Computed values

Formula	Symmetry	System	experiment	Theory	Volume [A^3/atom]
chalcopyrite cadmium silicon diarsenide	-	-	-	r2SCAN	24
W$_{2}$GeSi$_{3}$	#12	-	-	PBEsol	14
MnCo$_{7}$	#123	+1.2% biaxial strain in the (001) plane	-	PET-OMat-S (machine-learned potential)	11
InBNSb	#156	+0.75% biaxial strain in the (11-20) plane	-	PET-MAD-S 1.6 (machine-learned potential)	18
InGa2Al2P5	Imm2	-2.4% biaxial strain in the (010) plane	-	vdW-DF-cx	21
tetragonal silicon(IV) sulfide	-	-	volume = 21.34 Å³/atom (diffraction)	r2SCAN	22
NiPt	Pm-3m	-	-	AM05	13
ZrCoAuIn	#99	-	-	PBE	18
Ti$_{3}$MoSi$_{4}$	#6	-	-	PET-OMAD-S (machine-learned potential)	14
Ge2As2Te5	P-3m1	-1% biaxial strain in the (0001) plane	-	LDA	25
TiSe (titanium(II) selenide)	#62	-	volume = 17.56 Å³/atom (diffraction)	PBEsol	17
HfZrGe$_{2}$O$_{8}$	#25	at 7.5 GPa	-	PET-MAD-S 1.6 (machine-learned potential)	10
Pb$_{4}$Sn$_{3}$Se$_{7}$	#166	-2% biaxial strain in the (0001) plane	-	vdW-DF	31
InGaPAs	#156	+1.2% biaxial strain in the (0001) plane	-	PBEsol	24
TiHfNb$_{3}$Ru$_{5}$	#6	-	-	PBE	16
Mg2Zn3O5	R3m	-2% uniaxial strain along [0001]	-	PBE	12
Li$_{18}$Ga$_{5}$Si$_{3}$	#156	-	-	PBE	16
NiCoB2	Pmn21	-	-	SevenNet-l3i5 (machine-learned potential)	8
CdZn$_{2}$S$_{2}$Se	#119	+2% uniaxial strain along [100]	-	optB88-vdW	23
SiC (carborundum)	#194	-	SiC (24-layer polytype, R3m): volume = 10.37 Å³/atom (diffraction)	r2SCAN	8
ScIn$_{2}$AlN$_{4}$	#69	-	-	PBE	12
HfSi$_{3}$C$_{2}$Ge$_{2}$	#8	-	-	PBE	15
Li2PdH4	I4/mmm	-1.5% biaxial strain in the (001) plane	-	r2SCAN	9
Li2SiO3	Cmc21	-0.8% biaxial strain in the (100) plane	unstrained Li2SiO3 (Cmc21): volume = 9.83 Å³/atom (298 K, diffraction)	rigid-ion Morse (force field)	10
ScMnCo	Amm2	+1% biaxial strain in the (100) plane	-	MACE-MPA-0 (machine-learned potential)	14
monoclinic Pb3ZrHfSnO9	Pm	-0.5% uniaxial strain along [100]	-	PBEsol	14
HfZr$_{2}$O$_{6}$	#5	-	-	PET-OMat-S (machine-learned potential)	25
SnGe	#12	+2.25% biaxial strain in the (001) plane	-	GFN1-xTB (tight binding)	20
ScFeO3	Cc	-	-	PBE+U	11
ScTe (scandium monotelluride)	#194	-	volume = 24.71 Å³/atom (293 K, diffraction)	r2SCAN	25
TiSi$_{5}$C$_{6}$	#146	-	-	GFN1-xTB (tight binding)	11
ZrNbN$_{2}$	#187	-1% biaxial strain in the (0001) plane	-	optB88-vdW	11